Calculated properties

Task: estimate the r2SCAN result for cristobalite-type BPO4 (I-4).
Answer: calculated minimum direct band gap 8.466 eV

Q: What does PBEsol give for ZrGeC2 (R3m)?
A: The calculated minimum direct band gap is 1.109 eV.

Measurements on CdCl2 (R-3m) find a band gap of 6.4 eV (single crystal, near-normal-incidence reflectance).
Task: estimate the HSE06@PBE result for CdCl2 (Pnnm).
Answer: calculated minimum direct band gap 4.147 eV

When NaBr (Fm-3m) is measured, the band gap is 7.5 eV (NaCl structure).
Task: estimate the PW91 result for rock-salt NaBr.
Answer: calculated minimum direct band gap 4.221 eV

As measured, unstrained AlN (wurtzite, P63mc) has a band gap of 6.2 eV (298 K).
Q: What does PBE give for aluminum nitride (AlN) (-2.25% [11-20] uniaxial strain)?
A: The calculated minimum direct band gap is 4.338 eV.

In experiments on ZnS (2H, P63mc) at ambient pressure, the band gap is 3.91 eV (2 K, gap at Gamma).
Q: What does HSE06@PBE give for wurtzite ZnS (P63mc) (at 5 GPa)?
A: The calculated minimum direct band gap is 3.760 eV.

Task: estimate the HSE06 result for ScB3N4 (P-43m).
Answer: calculated minimum direct band gap 4.835 eV

Q: What does HSE06 give for Li2SiO3 (Cmc2_1)?
A: The calculated minimum direct band gap is 7.421 eV.

Q: What does mBJ give for sodium mercury selenide (Na2HgSe2) (I4/mmm)?
A: The calculated minimum direct band gap is 2.494 eV.

As measured, LiCl (NaCl structure, Fm-3m) at ambient pressure has a band gap of 9.4 eV.
Task: estimate the GW (G₀W₀@PBE) result for rock-salt LiCl (at 7.5 GPa).
Answer: calculated minimum direct band gap 9.794 eV

Q: What does HSE06 give for HfNiSi (F-43m)?
A: The calculated minimum direct band gap is 1.618 eV.

Q: What does HSEsol give for Al2PAs (P-4m2) ((001) in-plane biaxial strain of +4.5%)?
A: The calculated minimum direct band gap is 1.609 eV.

In experiments on unstrained GeO2 (rutile, P42/mnm), the band gap is 4.6 eV (single crystal, spectroscopic ellipsometry).
Task: estimate the GW (G₀W₀@PBE) result for rutile GeO2 (P4_2/mnm) ((001) in-plane biaxial strain of +1%).
Answer: calculated minimum direct band gap 3.573 eV

Experiment gives La2O3 (C-form, Ia-3) an optical gap of 5.6 eV (film, onset of strong absorption, UV absorption edge).
Q: What does PBE give for hexagonal La2O3 (P-3m1) (-2.4% biaxial strain in the (0001) plane)?
A: The calculated minimum direct band gap is 3.930 eV.

Experiment gives unstrained AlSb (zincblende, F-43m) a smallest direct gap of 2.2 eV (300 K).
Task: estimate the optB88-vdW result for aluminum antimonide (AlSb) (ε = +2.25% along [111], all other strain components zero).
Answer: calculated minimum direct band gap 1.009 eV

Experiment gives unstrained GaP (zincblende, F-43m) a smallest direct gap of 2.78 eV (300 K, at zone centre).
Task: estimate the GW (G₀W₀@PBEsol) result for gallium phosphide (GaP) ((001) in-plane biaxial strain of -0.5%).
Answer: calculated minimum direct band gap 2.776 eV

Q: What does B3LYP give for ScYGaN3 (P3m1)?
A: The calculated minimum direct band gap is 3.402 eV.

Q: What does PBE give for AlBP2 (P3m1) (-1.5% [1-100] uniaxial strain)?
A: The calculated minimum direct band gap is 1.166 eV.

Task: estimate the PBE0 result for iron phosphide (FeP2) (Pnnm) (in the RuP2 lattice).
Answer: calculated minimum direct band gap 2.313 eV

Q: What does GW (G₀W₀@PBE) give for beryllium cadmium zinc telluride (BeCdZnTe3) (P3m1)?
A: The calculated minimum direct band gap is 2.122 eV.

Q: What does HSE06@PBE give for GeSi3 (R3m)?
A: The calculated minimum direct band gap is 1.772 eV.

Task: estimate the revPBE result for rubidium platinum carbide (Rb2PtC2) (P-3m1) ((0001) in-plane biaxial strain of +3%).
Answer: calculated minimum direct band gap 1.015 eV

Task: estimate the TPSS result for RbICl2 (R-3m) (in the CsICl2 lattice).
Answer: calculated minimum direct band gap 2.598 eV

Task: estimate the HSE06@PBE result for cadmium magnesium sulfide (Cd2MgS3) (P3m1).
Answer: calculated minimum direct band gap 2.546 eV

Task: estimate the HSE06 result for cubic Rb2Te.
Answer: calculated minimum direct band gap 2.791 eV

Task: estimate the HSE06 result for scandium aluminum nitride (ScAlN2) (P3m1) (in the ScGaN2 lattice).
Answer: calculated minimum direct band gap 4.406 eV

Q: What does HSE06 give for antifluorite Rb2Se (Fm-3m)?
A: The calculated minimum direct band gap is 3.123 eV.

Task: estimate the LDA result for magnesium cadmium selenide (MgCdSe2) (P3m1) (in the MgZnSe2 lattice).
Answer: calculated minimum direct band gap 1.536 eV

Q: What does LDA give for HfSiC2 (P3m1) (+1% [1-100] uniaxial strain)?
A: The calculated minimum direct band gap is 1.355 eV.

Q: What does PBEsol give for Cd4SeTe3 (P-4m2)?
A: The calculated minimum direct band gap is 0.514 eV.

In the lab, Ga2AlN3 (alloy, P63mc) shows a band gap of 4.09 eV (film, photoluminescence peak).
Q: What does B3LYP give for Ga2AlN3 (P3m1)?
A: The calculated minimum direct band gap is 4.110 eV.

Q: What does r2SCAN give for Si2GeSn (Pmm2)?
A: The calculated minimum direct band gap is 0.555 eV.